Mo3C [Pnma, No. 62] by DFT-r2SCAN => formation energy 0.02 eV/atom
C [Fd-3m, No. 227] by DFT (LDA) => shear modulus (Hill average) 534.0 GPa, Young's modulus (Hill average) 1155 GPa, elastic constant C11 1083 GPa, elastic constant C12 149.0 GPa, elastic constant C44 584.0 GPa [lab value: shear modulus 530 GPa (diamond), Young's modulus 1000 GPa (diamond), C11 1079.9 GPa (diamond, single crystal, isotopically pure 12C, Brillouin scattering), C12 125 GPa (diamond, 300 K), C44 550 GPa (diamond, single crystal, 298 K)]
Ba2ZrTiO6 [P4/mmm, No. 123], +1.5% uniaxial strain along [110], other dimensions held by DFT-PBEsol => mean distance to the nearest neighbour 2.181 Å, shortest distance from Ba to its first shell of neighbours 2.837 Å, longest distance from Ba to its first shell of neighbours 2.959 Å
TaVC2 [P4/mmm, No. 123] by DFT-PBEsol (remark: without LO-TO splitting) => highest zone-center phonon 703 cm-1
MnFePd3Ni3 [Pmmm, No. 47], at 3 GPa by DFT-PBEsol => longest distance from Pd to its first shell of neighbours 2.681 Å, change in volume -1.448 %
SnO2 [I-4, No. 82] by rSCAN (remark: doubtful: it includes the strain energy of another functional's geometry) => formation energy -1.43 eV/atom [lab value: SnO2 (tetragonal, P42/mnm): formation enthalpy -577.6 kJ/mol, or -1.995 eV/atom (298.15 K)]
Ti2N2O [Cmc21, No. 36] by DFT (LDA) (remark: doubtful: it includes the strain energy of another functional's geometry) => formation energy -2.04 eV/atom
TiSiC2 [Cm, No. 8], Pm order with 50% unlike pairs by DFT-PBEsol => volume 11.6 Å³/atom
WMoGe2Si2 [Cmmm] by DFT-PBE => longest distance from Mo to its first shell of neighbours 2.740 Å
MgCo2O4 [Pmmn, No. 59], -3.6% biaxial strain in the (100) plane by DFT-PBE => calculated band gap 0.56 eV
Sr2NbSnO6 [P4/m] by PW91 (remark: doubtful) => density of states within about 0.2 eV of the Fermi level 0.092 states/eV per atom
ZrGeO4 [R-3m, No. 166], +2.4% shear strain between [1-100] and [0001] by DFT-PBEsol => energy relative to the unstrained cell 0.677 meV/atom, shear stress 0.357 GPa
In [I4/mmm], at 3 GPa by DFT-r2SCAN (remark: doubtful) => volume 24.7 Å³/atom [lab value: In (I4/mmm) at ambient pressure: volume 26.14 Å³/atom (diffraction)]
InAlO3 [R32, No. 155] by HSE06@PBE => calculated smallest direct gap 4.508 eV
SrCuSb [F-43m, No. 216] by PET-OMat-S (machine-learned potential) => lowest optical phonon at the zone centre (negative if imaginary) 108.9 cm⁻¹
Ba2NiVO6 [P4/mmm, No. 123] by DFT-PBE => density 6.230 g/cm³, mean distance to the nearest neighbour 2.095 Å, lattice constant a 3.929 Å, lattice constant c 8.292 Å, mean distance from the Ni site to its 4 nearest neighbours 1.965 Å
InGaTe3 [C2/m] by WC => density of states within about 0.2 eV of the Fermi level 0.205 states/eV per atom
Mg2ZnCl6 [C2/m, No. 12], -1% biaxial strain in the (100) plane by PBE+D3(BJ) => volume 21.5 Å³/atom
InS, atomically thin sheet, +1.6% uniaxial strain in its plane, at right angles to a shortest lattice vector, other dimensions held by PET-OMAD-S+D3(BJ) (machine-learned potential) => energy relative to the unstrained cell 1.457 meV/atom, uniaxial stress, positive in tension 0.911 N/m
MgNiO2 [R-3m] by DFT-PBEsol (remark: doubtful: it includes the strain energy of another functional's geometry) => formation energy -1.71 eV/atom
Ba2LaTi3O9 [P-3m1] by DFT (LDA) => volume 12.1 Å³/atom
Mg2CdZn2S5 [Imm2, No. 44] by DFT-PBEsol (remark: without LO-TO splitting) => highest zone-center phonon 391 cm-1
WTe2, atomically thin sheet by PBE0@PBE => ionization potential 5.17 eV
HfV2O6 [P-3m1, No. 164] by optB86b-vdW => magnetic moment 0.22 μB/atom
white tin (Sn) by GFN1-xTB (tight binding) (remark: without LO-TO splitting) => highest zone-center phonon 207 cm-1 [lab value: highest zone-centre phonon 126.6 cm⁻¹ (β-Sn, Γ5 mode, zero-pressure value of fit to pressure data, Raman spectroscopy)]
Ni4AgCuSn2 [R-3m, No. 166] by DFT (LDA) => density of states within about 0.2 eV of the Fermi level 0.519 states/eV per atom
Y5Pb3 [P63/mcm, No. 193], +3% biaxial strain in the (10-10) plane by DFT-PBEsol => volume 29.6 Å³/atom
Ca2MnNbO6 [P4/mmm, No. 123] by DFT-PBE (remark: doubtful) => spin polarisation near the Fermi level -16.37 %
Ba2NI [R-3m, No. 166] by SevenNet-0 (machine-learned potential) => elastic constant C44 16.31 GPa, Poisson's ratio (Hill average) 0.325, longitudinal speed of sound in a polycrystal 3.232 km/s, transverse speed of sound in a polycrystal 1.645 km/s, elastic Debye temperature 172.1 K
ordered AlP0.5As0.5 [P3m1, No. 156] by DFT-HSE06 => calculated band gap 2.45 eV
ordered Ga0.625Al0.375Se [P3m1, No. 156], +2% biaxial strain in the (0001) plane by PET-OMat-S+D3(BJ) (machine-learned potential) => volume 25.2 Å³/atom
HgZn7Te8 [Pm] by DFT-PBEsol => calculated band gap 0.79 eV